First-principles data

VTaB$_{4}$ (Pmma, no. 51) by HSE → density of states N(E) averaged over approximately E$_{F}$ ± 0.4 eV 0.291 states/eV per atom, G$_{VRH}$ 243.5 GPa, Young's modulus (Voigt–Reuss–Hill average) 581.0 GPa, isotropic Poisson ratio (VRH) 0.193, longitudinal sound velocity v$_{l}$ (polycrystalline) 8.411 km s⁻¹, polycrystalline shear wave velocity 5.187 km s⁻¹
AlBaBO$_{3}$F$_{2}$ (P6$_{3}$/m, no. 176) by RS-DDH → computed E$_{gap}$ 9.92 eV; vs measured: AlBaBO3F2 (P-62c): optical gap 7.52 eV (UV absorption edge)
LaSiO (R-3m, no. 166) by PBEsol+D3 → computed lowest direct bandgap 0.783 eV
Ge4Sn2S3Te3 (P3m1) by HSE → computed lowest direct bandgap 0.770 eV
Nb2RuIrO8 (Imm2), +0.5% biaxial strain in the (001) plane by r²SCAN → largest Nb–ligand distance in the first coordination shell 2.065 Å, lattice strain perpendicular to the (001) planes -0.542 %
pyrite-type SiN$_{2}$, +1.2% [001] uniaxial strain by mBEEF → strain-induced change in total energy 2.062 meV per atom, σ (uniaxial, tension positive) 8.268 GPa
Zn$_{3}$GeO (Pm-3m, no. 221) by GGA-PBEsol → volume 14.3 Å³/atom
ilmenite-type VCuO$_{3}$ (R-3, no. 148) by MACE-MPA-0 (machine-learned potential) → volume 10.5 Å³/atom
Zn$_{2}$Hg$_{2}$CdSe$_{5}$ (R3m, no. 160) by MS0 (remark: doubtful: it includes the strain energy of another functional's geometry) → formation energy per atom -0.46 eV per atom
Ga$_{2}$In$_{4}$Se$_{5}$S (P3m1, no. 156), +1.2% [1-100] uniaxial strain by TASK → computed lowest direct bandgap 1.552 eV
AlGa$_{2}$ScN$_{4}$ (Pm, no. 6), P = 2 GPa by GGA-PBEsol → electron band mass 0.28 m_0
Zr$_{6}$Ge$_{2}$N (P-31m, no. 162), biaxial ε$_{∥}$ = -1%, (11-20) plane by HISS → computed E$_{gap}$ 0.00 eV
NiMoTiSi$_{3}$ (Amm2, no. 38) by GGA-PBEsol → formation energy per atom -0.45 eV per atom
PbSrCu$_{2}$Lu$_{2}$S$_{6}$ (Amm2, no. 38) by MACE-MPA-0 (machine-learned potential) → volume 21.2 Å³/atom
V2W2Mo3 (C2/m), -0.75% biaxial strain in the (001) plane by PET-OMAD-S (machine-learned potential) → strain-induced change in total energy 2.083 meV per atom, mean biaxial stress (tension positive) -3.001 GPa
Sn$_{4}$Se$_{3}$SC$_{4}$N$_{4}$F$_{4}$ (Pm, no. 6), ε$_{biax}$ = +1.5% in the (001) plane, all other strains zero by rev-vdW-DF2 → strain-induced change in total energy 1.074 meV per atom, mean biaxial stress (tension positive) 0.678 GPa
NiCu$_{3}$ (P6$_{3}$/mmc, no. 194) by LAK (remark: doubtful: it includes the strain energy of another functional's geometry) → formation energy per atom 0.08 eV per atom
Ba$_{2}$KO$_{6}$I (Fm-3m, no. 225) by SevenNet-l3i5 (machine-learned potential) → volume 16.8 Å³/atom
In$_{2}$Mn$_{3}$Si (Cmmm, no. 65) by OFR2 → density of states N(E) averaged over approximately E$_{F}$ ± 0.2 eV 0.475 states/eV per atom, degree of spin polarisation around E$_{F}$ -38.33 %
Ga$_{2}$K$_{2}$As$_{3}$ (P2$_{1}$/c, no. 14), +2.25% [100] uniaxial strain by r²SCAN → computed E$_{gap}$ 1.52 eV
SnRh$_{2}$Ba (R-3m, no. 166) by r²SCAN+D3(BJ)+SOC → volume 24.9 Å³/atom
In$_{3}$Cu$_{12}$Fe (P4/mmm, no. 123), +3% [100] uniaxial strain by HSE12s → density of states N(E) averaged over approximately E$_{F}$ ± 0.4 eV 0.239 states/eV per atom, degree of spin polarisation around E$_{F}$ -8.56 %, largest on-site spin moment 3.554 μB
MnN (I4/mmm, no. 139) by PET-OMat-S (machine-learned potential) → volume 8.4 Å³/atom
γ-brass In$_{4}$Au$_{9}$, biaxial ε$_{∥}$ = +3%, (001) plane by GGA-PBEsol → density of states N(E) averaged over approximately E$_{F}$ ± 0.4 eV 0.265 states/eV per atom, strain-induced change in total energy 14.38 meV per atom, mean biaxial stress (tension positive) 3.348 GPa
ZnAl$_{2}$Mg$_{2}$S$_{6}$ (C2/m, no. 12) by r²SCAN (remark: doubtful) → electron band mass 0.41 m_0
ZnPtCoTi (F-43m, no. 216), same cell size and shape as TiCoNiZn by r²SCAN+SOC → magnetic moment 0.25 μ_B/atom
HfZr2Se6 (P-31c), +2% biaxial strain in the (0001) plane by HLE17 → hole effective mass m$_{h}$* harmonically averaged over directions 0.661 m_0
Kr (P6$_{3}$/mmc, no. 194), P = 0.5 GPa by HSE06+D3 → length of lattice vector a 4.043 Å, lattice constant c 6.596 Å, mass density 2.981 g/cc, average nearest-neighbour interatomic distance 4.040 Å, shortest Kr–neighbor distance in the first coordination shell 4.040 Å, largest Kr–ligand distance in the first coordination shell 4.043 Å; vs measured: Kr (P63/mmc): a = 4 Å (film, 26 K); Kr (fcc, Fm-3m) at ambient pressure: density 3.07 g/cm³
MoOBr$_{2}$ (C2/m, no. 12), biaxial ε$_{∥}$ = +3.6%, (100) plane by PBEsol+DMFT → long-time d-shell moment in the paramagnet (maximum over sites) 0.348 μB, maximum short-time (τ = 0) d-shell moment 1.746 μB, QP mass enhancement 1.353
Zn$_{3}$Hg$_{2}$Se$_{5}$ (R3m, no. 160) by HSE → computed lowest direct bandgap 0.698 eV
Cd$_{3}$Mg$_{2}$S$_{3}$Te$_{2}$ (R3m, no. 160) by DFT-LDA (remark: doubtful: it includes the strain energy of another functional's geometry) → formation energy per atom -0.74 eV per atom
AlLi$_{2}$H$_{5}$ (P4/mmm, no. 123) by r²SCAN → formation energy per atom -0.14 eV per atom